First-principles data

Crystal	Symmetry	Case	observed	Functional	Remark	Result
Sn4PbSe5	I4/m	-1.2% uniaxial strain along [100]	-	r²SCAN	-	unit cell dimension c 6.056 Å; mass density 6.488 g/cm³; average distance from each atom to its closest neighbor 2.982 Å; shortest Sn–neighbor distance in the first coordination shell 2.961 Å; distance from Sn to its farthest first-shell neighbor 3.034 Å; average transverse strain 0.247 %
tetragonal BaLa2Nb2O9	I4/mmm	+1% uniaxial deformation along [100]	-	HSE06	-	unit cell dimension c 24.96 Å; mass density 6.230 g/cm³; average distance from each atom to its closest neighbor 2.116 Å; shortest O–neighbor distance in the first coordination shell 1.822 Å; distance from O to its farthest first-shell neighbor 2.354 Å; average transverse strain -0.306 %
CdHg3Te4	I-42m	+2% biaxial strain in the (100) plane	-	r²SCAN	-	unit cell dimension c 13.41 Å; mass density 7.093 g/cm³; average distance from each atom to its closest neighbor 2.854 Å; shortest Hg–neighbor distance in the first coordination shell 2.857 Å; distance from Hg to its farthest first-shell neighbor 2.859 Å; strain perpendicular to the (100) plane -2.824 %
trigonal F2N2O6Zr	P-3m1	-	-	r2SCAN+D3(BJ)	doubtful	unit cell dimension c 5.708 Å
Ti5Mo4	P-3m1	+2.4% biaxial strain in the (10-10) plane	-	r²SCAN	-	unit cell dimension c 8.136 Å; mass density 7.056 g/cm³; average distance from each atom to its closest neighbor 2.568 Å; shortest Ti–neighbor distance in the first coordination shell 2.565 Å; distance from Ti to its farthest first-shell neighbor 3.282 Å; strain perpendicular to the (10-10) plane -3.337 %
hexagonal Al3AuGe2In3	P-62m	+1.2% equibiaxial strain in (10-10)	-	r²SCAN	-	unit cell dimension c 4.311 Å; mass density 6.990 g/cm³; average distance from each atom to its closest neighbor 2.737 Å; shortest In–neighbor distance in the first coordination shell 2.837 Å; distance from In to its farthest first-shell neighbor 3.700 Å; strain perpendicular to the (10-10) plane -0.982 %
rhombohedral palladium trifluoride	R-3c	+3.6% equibiaxial strain in (10-10)	unstrained PdF3 (PdF3 type, R-3c): a = 5.009, c = 14.118 Å	r²SCAN	doubtful	unit cell dimension c 14.74 Å
Ga4Al2PSb5	R3	-4.5% biaxial strain in the (10-10) plane	-	HSE06	-	unit cell dimension c 20.07 Å; mass density 5.216 g/cm³; average distance from each atom to its closest neighbor 2.490 Å; shortest Sb–neighbor distance in the first coordination shell 2.565 Å; distance from Sb to its farthest first-shell neighbor 2.685 Å; strain perpendicular to the (10-10) plane 3.215 %
O1-nickel dioxide	P-3m1	-	-	HSE06+D3	doubtful: two programs disagree under rVV10	unit cell dimension c 4.584 Å
monoclinic C10F8	P2_1/c	-	-	r2SCAN+D3(BJ)	-	unit cell dimension c 8.741 Å; mass density 2.084 g/cm³; average distance from each atom to its closest neighbor 1.339 Å; shortest C–neighbor distance in the first coordination shell 1.325 Å; distance from C to its farthest first-shell neighbor 1.436 Å
triclinic HLi2PS4	P1	-1% uniaxial deformation along [100]	-	HSE06	-	unit cell dimension c 6.380 Å; mass density 1.894 g/cm³; average distance from each atom to its closest neighbor 1.946 Å; average transverse strain 0.403 %
tetragonal triiron boride	I-42m	-3.6% equibiaxial strain in (100)	unstrained Fe3B (tetragonal, I-4): density = 7.3 g/cm³	PBEsol	-	unit cell dimension c 3.995 Å; mass density 8.354 g/cm³; average distance from each atom to its closest neighbor 2.079 Å; shortest Fe–neighbor distance in the first coordination shell 2.068 Å; distance from Fe to its farthest first-shell neighbor 2.852 Å; strain perpendicular to the (100) plane 3.633 %
tetragonal CdMoZr2	P4/mmm	-	-	r²SCAN	doubtful	unit cell dimension c 6.883 Å
C12H6Se6	C2/c	at 6 GPa	C12H6Se6 (C2/c): a = 24.64, b = 11.077, c = 5.64 Å (single crystal, 295.02 K, single-crystal X-ray diffraction, on the paper's own axes)	r2SCAN+D3(BJ)	doubtful: two programs disagree under rVV10	unit cell dimension c 5.717 Å
tetragonal CrMoPt6	P4/mmm	+1% equibiaxial strain in (100)	-	PBEsol	-	unit cell dimension c 7.876 Å; mass density 18.36 g/cm³; average distance from each atom to its closest neighbor 2.742 Å; shortest Pt–neighbor distance in the first coordination shell 2.738 Å; distance from Pt to its farthest first-shell neighbor 2.798 Å; strain perpendicular to the (100) plane -1.129 %
rhombohedral Cs2O8S2Sr	R-3m	-	-	HSE06	doubtful: two programs disagree under PBEsol	unit cell dimension c 23.57 Å
tetragonal Pd5Ti3	P4/mmm	-1.2% uniaxial deformation along [100]	unstrained Pd5Ti3 (tetragonal tP8, P4/mmm): a = 3.263, c = 11.436 Å	r²SCAN	-	unit cell dimension c 11.47 Å; mass density 9.148 g/cm³; average distance from each atom to its closest neighbor 2.658 Å; shortest Pd–neighbor distance in the first coordination shell 2.606 Å; distance from Pd to its farthest first-shell neighbor 3.306 Å; average transverse strain 0.537 %
orthorhombic carbon diselenide	Cmce	-	-	r2SCAN+rVV10	doubtful: two programs disagree under rev-vdW-DF2	unit cell dimension c 8.926 Å
Ag3Sn	P63/mmc	-1.6% biaxial strain in the (10-10) plane	unstrained Ag3Sn (Pmmn): density = 9.83 g/cm³ (aged filings)	r²SCAN	-	unit cell dimension c 4.707 Å; mass density 9.840 g/cm³; average distance from each atom to its closest neighbor 2.918 Å; shortest Sn–neighbor distance in the first coordination shell 2.949 Å; distance from Sn to its farthest first-shell neighbor 3.055 Å; strain perpendicular to the (10-10) plane 2.116 %
tetrataenite (FeNi)	-	+1.5% uniaxial deformation along [100]	unstrained FeNi (tetrataenite, P4/mmm): density = 8.275 g/cm³ (calculated from cell); unstrained FeNi (tetrataenite, tetraauricupride type, P4/mmm): a = 2.533, c = 3.582 Å (primitive tetragonal cell, Z=1)	PBEsol	not the ground state	unit cell dimension c 3.488 Å; mass density 8.903 g/cm³; average distance from each atom to its closest neighbor 2.457 Å; shortest Fe–neighbor distance in the first coordination shell 2.457 Å; distance from Fe to its farthest first-shell neighbor 2.492 Å; average transverse strain -0.385 %
Ti4Mo	I4/m	+0.5% uniaxial strain along [100]	-	r²SCAN	-	unit cell dimension c 3.205 Å; mass density 5.670 g/cm³; average distance from each atom to its closest neighbor 2.660 Å; shortest Mo–neighbor distance in the first coordination shell 2.644 Å; distance from Mo to its farthest first-shell neighbor 2.685 Å; average transverse strain -0.244 %
tetragonal CCdNi2Ru	P4/mmm	+4.5% uniaxial deformation along [100]	-	r²SCAN	-	unit cell dimension c 3.947 Å; mass density 9.297 g/cm³; average distance from each atom to its closest neighbor 2.114 Å; shortest Cd–neighbor distance in the first coordination shell 2.746 Å; distance from Cd to its farthest first-shell neighbor 2.832 Å; average transverse strain -1.182 %
6H-ZnS	P63mc	-1% biaxial strain in the (10-10) plane	unstrained ZnS (6H, P63mc): a = 3.82, c = 18.71 Å, density = 4.099 g/cm³	HSE06	-	unit cell dimension c 18.61 Å; mass density 4.109 g/cm³; average distance from each atom to its closest neighbor 2.336 Å; shortest S–neighbor distance in the first coordination shell 2.335 Å; distance from S to its farthest first-shell neighbor 2.345 Å; strain perpendicular to the (10-10) plane 0.819 %
B2PAs	R3m	-2.4% biaxial strain in the (10-10) plane	-	PBEsol	-	unit cell dimension c 15.73 Å; mass density 4.385 g/cm³; average distance from each atom to its closest neighbor 1.948 Å; shortest As–neighbor distance in the first coordination shell 2.002 Å; distance from As to its farthest first-shell neighbor 2.036 Å; strain perpendicular to the (10-10) plane 0.791 %
tetragonal Al5Cu3Ru	I-4m2	-2.4% uniaxial deformation along [100]	-	r²SCAN	-	unit cell dimension c 17.81 Å; mass density 5.132 g/cm³; average distance from each atom to its closest neighbor 2.419 Å; shortest Al–neighbor distance in the first coordination shell 2.393 Å; distance from Al to its farthest first-shell neighbor 3.100 Å; average transverse strain 0.928 %
SbNiF6	R-3	at 6 GPa	-	r²SCAN	doubtful: two programs disagree under PBEsol	unit cell dimension c 14.04 Å
tetragonal Al5Cu2	I4/mmm	-0.75% equibiaxial strain in (100)	-	r²SCAN	-	unit cell dimension c 25.83 Å; mass density 4.343 g/cm³; average distance from each atom to its closest neighbor 2.632 Å; shortest Cu–neighbor distance in the first coordination shell 2.529 Å; distance from Cu to its farthest first-shell neighbor 2.804 Å; strain perpendicular to the (100) plane 0.638 %
tetragonal Sb4Sc5Se	I4/m	+1.5% uniaxial deformation along [100]	-	r²SCAN	-	unit cell dimension c 5.818 Å; mass density 5.304 g/cm³; average distance from each atom to its closest neighbor 2.876 Å; shortest Sc–neighbor distance in the first coordination shell 2.832 Å; distance from Sc to its farthest first-shell neighbor 2.966 Å; average transverse strain -0.298 %
hexagonal SnV	P6/mmm	+2% equibiaxial strain in (10-10)	-	r²SCAN	-	unit cell dimension c 4.715 Å; mass density 6.941 g/cm³; average distance from each atom to its closest neighbor 2.750 Å; shortest V–neighbor distance in the first coordination shell 2.709 Å; distance from V to its farthest first-shell neighbor 2.838 Å; strain perpendicular to the (10-10) plane -1.189 %
ZrTa2C3	I4/mmm	-2.4% uniaxial strain along [100]	-	r²SCAN	-	unit cell dimension c 13.64 Å; mass density 11.72 g/cm³; average distance from each atom to its closest neighbor 2.236 Å; shortest Ta–neighbor distance in the first coordination shell 2.226 Å; distance from Ta to its farthest first-shell neighbor 2.272 Å; average transverse strain 0.561 %
rhombohedral Ir4Sc3Zn	R-3m	-	-	PBEsol	doubtful	unit cell dimension c 21.71 Å
rhombohedral S9Sb8	R-3m	-0.8% uniaxial deformation along [1-100]	-	r2SCAN+D3(BJ)	-	unit cell dimension c 96.43 Å; mass density 4.910 g/cm³; average distance from each atom to its closest neighbor 2.714 Å; shortest S–neighbor distance in the first coordination shell 2.645 Å; distance from S to its farthest first-shell neighbor 2.894 Å; average transverse strain 0.328 %